DFT results

At the r²SCAN level, a neutral vacant O site (next to 1 Hf and 2 Mn) in HfMnO4 [P2/c, monoclinic] (24-atom cell) (remark: not the ground state) shows a total spin magnetic moment of the cell of 14 μB and a maximum local spin moment of 3.253 μB.
According to HISS, Ga2BP3 [Cm] has a calculated lowest direct bandgap of 2.592 eV and an orientationally averaged effective hole mass (harmonic average) of 0.263 m_0.
According to r²SCAN+rVV10, Ta2NiGe (010) [P21/m, monoclinic] (5.4 Å film) has a CBM depth below vacuum of 4.31 eV.
According to GGA-PBEsol, the (001) surface of Ba4SiCl4 [C2/m] (9.7 Å film) has a calculated lowest direct bandgap of 0.367 eV.
At the r²SCAN+D4 level, CsGaBr4 [Pnma] (remark: doubtful: it includes the strain energy of another functional's geometry) shows an E_f of -1.58 eV per atom.
At the r²SCAN+rVV10 level, AuCoS2 (11-20) [P63/mmc, hexagonal] (6.6 Å film) (remark: doubtful: it includes the strain energy of another functional's geometry) shows an E_surf of 1.08 J m⁻².
At the MS1 level, Rb2KCu3AsP [R3m, rhombohedral] shows an electron band mass of 0.51 m_0.
According to r²SCAN, Mg8Cu5AuGe2 [C2/m, monoclinic] has a density of electronic states g(E) within roughly 0.4 eV on either side of the Fermi level of 0.268 states/eV per atom and a mixing enthalpy with respect to R-3m Mg4Au3Ge and R-3m Mg4Cu3Ge of -7.353 meV/atom.
At the GGA-PBEsol level, ordered Hf0.5ZrTi0.5N (010) [Amm2, orthorhombic] (15.2 Å film) shows a calculated band-gap energy of 0.00 eV.
At the GGA-PBEsol level, PtCu2Al [F-43m, cubic] (remark: without LO-TO splitting) shows a highest optical phonon frequency at Γ of 288 cm-1.
At the r²SCAN+D3(BJ)-ATM level, a (100)-oriented surface of CuTa2O6 (copper(II) tantalate) [Imm2, orthorhombic] (5.7 Å film) (remark: doubtful: it includes the strain energy of another functional's geometry) shows an E_surf of 0.98 J m⁻².
According to HSE12, Mg3Zn3S5Se (010) [Cm, monoclinic] (17.7 Å film) has a CBM depth below vacuum of 2.93 eV.
According to r²SCAN, a neutral native Pt interstitial in Pt5B2 [P-1, triclinic] (28-atom cell) has a density of electronic states g(E) within roughly 0.4 eV on either side of the Fermi level of 0.414 states/eV per atom.
At the MVS level, a Pd-for-Co substitution in TiCoNiZn [F-43m, cubic] (1 in 8) shows a density of electronic states g(E) within roughly 0.4 eV on either side of the Fermi level of 0.581 states/eV per atom and a spin polarization near the Fermi level of 17.67 %.
At the GGA-PBEsol level, a Ge-for-P substitution (site 1 of 2) in NaP2SbS6 [P21, monoclinic] (1 in 8) (remark: doubtful: the moment doesn't fit the electron count, so bands are partly filled on this k-mesh) shows a calculated max. energy gap near EF of 1.833 eV and a calculated HOMO-LUMO gap of 0.000 eV.
At the r²SCAN level, a neutral vacant N site (next to 1 Al, 2 Ga and 1 In) in ordered In0.125Ga0.625Al0.25N [P-4m2, tetragonal] (32-atom cell) shows a mean outward displacement of first-shell atoms from the defect site of -0.054 Å and a maximum displacement of a host atom from its unrelaxed position of 0.386 Å.
At the GGA-PBEsol level, Cr5Al [P4/mmm] (remark: doubtful) shows an E_f of 0.00 eV per atom.
At the r²SCAN level, a Zr-for-Ti substitution in Ti2O3 (titanium(III) oxide) [Immm, orthorhombic] (25% Zr) shows a density of electronic states g(E) within roughly 0.4 eV on either side of the Fermi level of 0.536 states/eV per atom.
According to r²SCAN, the (110) surface of Pd5CuIn4 [P4/mmm] (6.8 Å film) (remark: doubtful) has a density of electronic states g(E) within roughly 0.2 eV on either side of the Fermi level of 0.400 states/eV per atom.
According to r²SCAN, a Cd-for-Li substitution in LiCu3TiTe4 [P-43m, cubic] (1 in 4) has a calculated max. energy gap near EF of 0.666 eV and a calculated HOMO-LUMO gap of 0.473 eV. In experiments on undoped LiCu3TiTe4 (P-43m), the band gap is 1.34 eV (powder, diffuse reflectance).
According to r²SCAN, tetragonal thallium monosulfide (100) [I4/mcm, tetragonal] (11.5 Å film) has a CBM depth below vacuum of 4.57 eV.
According to GGA-PBEsol, the (100) surface of In3GaAlSb5 [Imm2] (4.5 Å film) has an ionisation energy of 4.84 eV.
According to rev-vdW-DF2, a Co-for-Mn substitution in MnPS3 (manganese phosphorus trisulfide) [C2/m, monoclinic] (1 in 6) has a ΔE_sub of 1.04 eV.
According to BEEF-vdW, ordered Sb2Te0.5Se2.5 [Cm, monoclinic] has an average volume per atom of 30.7 Å3/atom.
At the r²SCAN level, a Pd-for-Al substitution in chalcopyrite copper aluminum diselenide (1 in 10) (remark: doubtful: the moment doesn't fit the electron count, so bands are partly filled on this k-mesh) shows a total spin magnetic moment of the cell of 1.252 μB and a maximum local spin moment of 0.444 μB.
At the HSE level, an Al-for-Mg substitution in MgTiTa [P4/nmm, tetragonal] (25% Al) shows a density of electronic states g(E) within roughly 0.4 eV on either side of the Fermi level of 0.635 states/eV per atom.
According to DD-PBE0, ordered In0.375Ga0.625N [Pm, monoclinic] has a calculated max. energy gap near EF of 1.593 eV and a calculated HOMO-LUMO gap of 1.593 eV.
According to GGA-PBEsol, ScAuGa [P63/mmc, hexagonal] (remark: without LO-TO splitting) has a highest optical phonon frequency at Γ of 266 cm-1.
According to HSE, a neutral native Te interstitial in ordered Cd0.75Zn0.25Se0.5Te0.5 [Pmm2, orthorhombic] (32-atom cell, from the pure elements) has an E_form of 1.69 eV.
According to MS1, Ta2MoS5Se [Cm, monoclinic] (remark: doubtful: it includes the strain energy of another functional's geometry) has an E_f of -0.89 eV per atom.
According to r²SCAN, a neutral vacant Pt site in RuPtNi2Al4 [P4mm, tetragonal] (32-atom cell) has a mean outward displacement of first-shell atoms from the defect site of -0.038 Å and a maximum displacement of a host atom from its unrelaxed position of 0.099 Å.
According to MACE-MPA-0 (machine-learned potential), MnPbTeO6 [P312] (remark: not the ground state) has a bulk elastic modulus of 89 GPa.